First-principles data

the RPA on formation and cohesion (on r2SCAN's orbitals) predicts that YInSe3 (Cmc21) has a formation energy by the RPA of -1.40 eV per atom and a cohesive energy by the RPA of 4.17 eV per atom.

Experiment gives TiAl (P4/mmm) a formation enthalpy of -72.7 kJ/mol, or -0.377 eV per atom. the RPA on formation and cohesion (on r2SCAN's orbitals) predicts that γ-TiAl (P4/mmm) (remark: from hcp Ti) has a formation energy by the RPA of -0.41 eV per atom.